Calculated properties

CaSi2O5 in P-1
functional: r2SCAN
incompressibility: 136 GPa
lab value: CaSi2O5 (titanite structure, A2/a, C2/c): bulk modulus 178.2 GPa (isothermal, high-pressure phase, K' fixed at 4, high-pressure X-ray diffraction)

Ba5As2O2 in Ima2
functional: r2SCAN+rVV10
magnetic moment: 0.00 μB/atom

Ir₃Y in R3̄m
functional: r2SCAN
magnetic moment: 0.00 μB/atom

CuIn3P2S2 in P-4m2
functional: HSE06
HSE06 bulk modulus: 68 GPa
modulus of rigidity from HSE06: 31 GPa
Young's modulus calculated with HSE06: 80 GPa

FeTa2S6 in P-31m
functional: r2SCAN+U
magnetic moment: 0.00 μB/atom

monetite (dibasic calcium phosphate) in P1
functional: r2SCAN
volume per atom: 11.1 A^3/atom
lab value: volume 11.05 Å³/atom (diffraction)

Y₂GeTe in R3̄m
functional: r2SCAN
magnetic moment: 0.00 μB/atom

GaY₄S₂ in Cmcm
functional: r2SCAN
incompressibility: 78 GPa